{"compound": "LaScZn4", "space_group": "P6/mmm", "method": "SOGGA11", "remark": "without LO-TO splitting", "top optical phonon [cm-1]": 269}
{"compound": "RbPSSe2", "space_group": "Immm", "method": "PBEsol", "energy of formation [eV/atom]": -0.57}
{"compound": "Al2BAs3", "space_group": "P3m1", "system": "+0.5% uniaxial strain along [0001]", "method": "N12", "volume [Å³/atom]": 19.4}
{"compound": "CoPbSn", "space_group": "Ima2", "method": "PET-OMat-S (machine-learned potential)", "shear modulus (Hill average) [GPa]": 36.78, "Young's modulus (Hill average) [GPa]": 94.66, "highest zone-centre vibration of the computed cell [cm⁻¹]": 174.8, "Poisson's ratio (Hill average)": 0.287, "longitudinal speed of sound in a polycrystal [km/s]": 3.397, "transverse speed of sound in a polycrystal [km/s]": 1.857}
{"compound": "baddeleyite titania", "system": "biaxially strained by +3% in the (001) plane, cell otherwise fixed", "expt.": "unstrained TiO2 (rutile, P42/mnm): highest zone-centre phonon 826 cm⁻¹ (single crystal, B2g mode)", "method": "HSE06", "remark": "without LO-TO splitting", "top optical phonon [cm-1]": 800}
{"compound": "Ag2BaGaGe", "space_group": "I-4m2", "method": "PBEsol", "volume [Å³/atom]": 22.9}
{"compound": "BaCu2HfTe4", "space_group": "I222", "method": "rMS-RPBEl", "volume [Å³/atom]": 34.1}
{"compound": "MgZn3TeSe3", "space_group": "Pm", "method": "HSE06", "computed smallest direct gap [eV]": 2.118}
{"compound": "BrI3O4Sc4", "space_group": "Cm", "method": "HSE06+D3(BJ)", "computed band gap [eV]": 3.08}
{"compound": "InPd3", "space_group": "Pm-3m", "system": "biaxially strained by +1.5% in the (111) plane, cell otherwise fixed", "method": "r2SCAN", "remark": "without LO-TO splitting", "top optical phonon [cm-1]": 181}
{"compound": "Nb3VSn2", "space_group": "Amm2", "method": "SCAN+rVV10", "volume [Å³/atom]": 18.1}
{"compound": "HgPtTi", "space_group": "P4/nmm", "method": "PBEsol", "volume [Å³/atom]": 17.3}
{"compound": "Rb4AuI2Cl", "space_group": "P2/m", "method": "r2SCAN+D4", "remark": "doubtful", "mean electron mass [m_e]": 0.83}
{"compound": "AuGaS2", "space_group": "R-3m", "system": "with the lattice vectors of AuAlS2", "method": "AK13", "computed smallest direct gap [eV]": 2.246}
{"compound": "Ti4CoAg", "space_group": "P4/mmm", "method": "LDA", "density of states within about 0.2 eV of the Fermi level [states/eV per atom]": 0.749, "largest spin moment on one atom [μB]": 0.000}
{"compound": "AsCsMg4P2", "space_group": "P4/mmm", "method": "SG4", "elastic Debye temperature [K]": 288.1}
{"compound": "N5VW4", "space_group": "P-6m2", "method": "MACE-MPA-0 (machine-learned potential)", "volume [Å³/atom]": 9.6}
{"compound": "chalcopyrite CdGeP2", "space_group": "I-42d", "system": "-1% uniaxial strain along [001]", "expt.": "unstrained CdGeP2 (I-42d): volume 22.15 Å³/atom (diffraction)", "method": "PBEsol", "volume [Å³/atom]": 22.1}
{"compound": "vanadium disulfide (VS2)", "space_group": "R3m", "method": "r2SCAN+D3(BJ)", "lowest optical phonon at the zone centre (negative if imaginary) [cm⁻¹]": 216.8}
{"compound": "Li3P", "space_group": "Pm-3n", "method": "PBEsol", "lowest optical phonon at the zone centre (negative if imaginary) [cm⁻¹]": 213.5, "birefringence (extraordinary less ordinary index)": 0.000}
{"compound": "Hg3S2Se", "space_group": "Immm", "system": "with the lattice vectors of Cd3S2Se", "method": "PBEsol", "remark": "without LO-TO splitting", "top optical phonon [cm-1]": 228}
{"compound": "IrNiW2", "space_group": "Pmm2", "system": "+3% uniaxial deformation along [100]", "method": "HSE12s", "volume [Å³/atom]": 14.1}
{"compound": "Au3NbSeTe3", "space_group": "R3m", "method": "evGW0@PBEsol", "computed band gap [eV]": 1.43}
{"compound": "Si6Ti2V", "space_group": "C222", "method": "PET-OMat-S (machine-learned potential)", "remark": "without LO-TO splitting", "top optical phonon [cm-1]": 406}